Calculated properties

crystal & symmetry & case & functional & atomic volume [Å3/atom] & measured \\
\hline
Cu2NiSn & Amm2 & - & PET-OMAD-S (machine-learned potential) & 13.3 & Cu2NiSn (Fm-3m): volume 13.26 Å³/atom (diffraction) \\
trigonal Ga$_{3}$NAs$_{2}$ & P3m1 & - & PBEsol & 18.8 & - \\
orthorhombic Sn$_{2}$AgNi$_{5}$ & Amm2 & - & PET-OMat-S (machine-learned potential) & 13.9 & - \\
tetragonal AlGaLa$_{2}$O$_{6}$ & P4/mmm & under 5 GPa & PET-MAD-S 1.6 (machine-learned potential) & 10.9 & - \\